Simulation summary

crystal	space group	case	lab value	method	remark	result
indium telluride (InTe)	P63/mmc	-	InTe (P63/mmc): band gap = 1.8 eV (film, 2 layers, scanning tunnelling spectroscopy), band gap = 2.1 eV (film, 1 layer, scanning tunnelling spectroscopy)	HSE06 hybrid DFT	-	calculated Eg (direct) 1.13 eV; calculated SOC-corrected band gap 1.01 eV
calcium tantalum oxide (Ca2Ta2O7)	Fd-3m	(2 1 1) face, against: GaAs	-	r2SCAN meta-GGA	a learned potential puts a cut that couldn't be used 0.17 J/m² lower	semilocal ionization energy 5.09 eV; electron affinity (semilocal DFT) 2.32 eV
ScFe3Si2	P6/mmm	(20-21) surface	-	r2SCAN meta-GGA	-	surface energy σ 2.12 J/m²
ScZr2N2	R-3m	neutral N vacancy	-	r²SCAN+rVV10	-	vacancy-induced change in total magnetic moment -1.41 μB
Ti-Pt-Au compound Ti3Pt7Au4	Cmmm	(0 1 0) face, slab: large	-	RPBE	-	H adsorption energy (RPBE) 0.10 eV; DFT-RPBE CO adsorption energy -0.36 eV; RPBE adsorption energy of H relative to that of CO 0.46 eV
Li-Ni-Sn compound LiNi2Sn2	P-3m1	(11-20) face	-	r2SCAN meta-GGA	on (11−20), O next to Li and Sn, H to Ni	r2SCAN energy of H2O fragments coadsorbed on neighboring sites -0.75 eV
Li2Zn2GaAlAs4	I-42m	-	-	r2SCAN meta-GGA	-	modulus of rigidity (G) 46 GPa; tensile modulus 111 GPa
calcium silver cadmium telluride (Ca7Ag16CdTe16)	P2/m	-	-	r²SCAN, without spin-orbit coupling, at 300 K	-	conduction-band density of states effective mass 0.56 mₑ; DOS effective mass md* for holes 1.13 mₑ